Calculated properties

* Mg3H4O5 (#164), +2.4% uniaxial strain along [1-100]: PBE+D3(BJ) lattice constant a 3.141 Å, lattice constant c 11.86 Å, density 2.614 g/cm³, mean distance to the nearest neighbour 1.344 Å, shortest distance from O to its first shell of neighbours 0.969 Å, longest distance from O to its first shell of neighbours 2.213 Å
* Sn2S3Te (R-3m), +1% uniaxial strain along [11-20]: PBEsol lattice constant a 7.721 Å, lattice constant c 17.73 Å, density 4.984 g/cm³, mean distance to the nearest neighbour 2.638 Å, shortest distance from S to its first shell of neighbours 2.574 Å, longest distance from S to its first shell of neighbours 2.612 Å
* InSc3YN5 (#44), at 10 GPa: r2SCAN lattice constant a 3.223 Å, lattice constant b 4.579 Å, lattice constant c 16.01 Å, density 5.741 g/cm³, mean distance to the nearest neighbour 2.236 Å, shortest distance from N to its first shell of neighbours 2.183 Å
* AlScLa2O6 (#123): PBE lattice constant a 3.974 Å, lattice constant c 7.807 Å, density 6.004 g/cm³, mean distance to the nearest neighbour 2.089 Å
* Nb4TaN5 (#187), -1% uniaxial strain along [11-20]: r2SCAN lattice constant a 2.950 Å, lattice constant c 14.41 Å, density 9.580 g/cm³, mean distance to the nearest neighbour 2.221 Å, shortest distance from Ta to its first shell of neighbours 2.218 Å, longest distance from Ta to its first shell of neighbours 2.229 Å
* Pb2ZrTaO6 (P4/mmm): r2SCAN lattice constant a 5.821 Å, lattice constant c 4.108 Å, density 9.336 g/cm³, mean distance to the nearest neighbour 2.197 Å, shortest distance from Ta to its first shell of neighbours 1.998 Å, longest distance from Ta to its first shell of neighbours 2.054 Å
* Ni2PtTiSi4 (#6), +0.75% uniaxial strain along [001]: PBEsol lattice constant a 5.635 Å, lattice constant b 3.055 Å, lattice constant c 6.211 Å, density 7.341 g/cm³, mean distance to the nearest neighbour 2.365 Å, shortest distance from Ni to its first shell of neighbours 2.313 Å
* Bi2Cr4O9F2 (#12): PBE+U lattice constant a 14.63 Å, lattice constant b 3.798 Å, lattice constant c 10.41 Å, β of the conventional cell 134.2 °
* EuTiO3 (Pm-3m): PBE lattice constant a 3.928 Å, density 6.792 g/cm³, mean distance to the nearest neighbour 2.127 Å, shortest distance from O to its first shell of neighbours 1.964 Å, longest distance from O to its first shell of neighbours 1.964 Å; vs experimental value: a = 3.905 Å (cubic perovskite), density 6.952 g/cm³ (perovskite type, X-ray cell volume)
* SiGeN2O (#4), +1% biaxial strain in the (100) plane: PBEsol lattice constant a 5.353 Å, lattice constant b 5.037 Å, lattice constant c 5.444 Å, density 3.672 g/cm³, mean distance to the nearest neighbour 1.702 Å, shortest distance from N to its first shell of neighbours 1.735 Å
* Fe5MnSe6 (#164), -1.2% biaxial strain in the (0001) plane: LDA lattice constant a 3.442 Å, lattice constant c 15.69 Å, density 8.338 g/cm³, mean distance to the nearest neighbour 2.368 Å, shortest distance from Se to its first shell of neighbours 2.350 Å, longest distance from Se to its first shell of neighbours 2.456 Å
* Hf4AlN3 (P63/mmc), +0.5% biaxial strain in the (0001) plane: PBEsol lattice constant a 3.181 Å, lattice constant c 24.50 Å, density 12.11 g/cm³, mean distance to the nearest neighbour 2.316 Å, shortest distance from Hf to its first shell of neighbours 2.217 Å, longest distance from Hf to its first shell of neighbours 2.271 Å
* ZnCuO2 (#129): PBEsol lattice constant a 3.865 Å, lattice constant c 6.739 Å, density 5.310 g/cm³, mean distance to the nearest neighbour 1.961 Å
* monoclinic NaOH, +2.25% biaxial strain in the (010) plane: PBEsol lattice constant a 3.483 Å, lattice constant b 3.347 Å, density 2.060 g/cm³, mean distance to the nearest neighbour 1.422 Å, shortest distance from H to its first shell of neighbours 0.978 Å, longest distance from H to its first shell of neighbours 0.978 Å; vs experimental value: unstrained NaOH (Cmcm): density 2.03 g/cm³
* O3-RuNaO2, -3% uniaxial strain along [0001]: PBE lattice constant a 3.137 Å, lattice constant c 15.50 Å, density 5.886 g/cm³, mean distance to the nearest neighbour 2.164 Å, shortest distance from O to its first shell of neighbours 2.096 Å, longest distance from O to its first shell of neighbours 2.096 Å; vs experimental value: unstrained RuNaO2 (R-3m): a = 3.018, c = 16.493 Å (diffraction)
* TaMoN2 (P3m1), -1% uniaxial strain along [0001]: r2SCAN lattice constant a 2.897 Å, lattice constant c 11.42 Å, density 12.20 g/cm³, mean distance to the nearest neighbour 2.182 Å, shortest distance from Mo to its first shell of neighbours 2.141 Å, longest distance from Mo to its first shell of neighbours 2.221 Å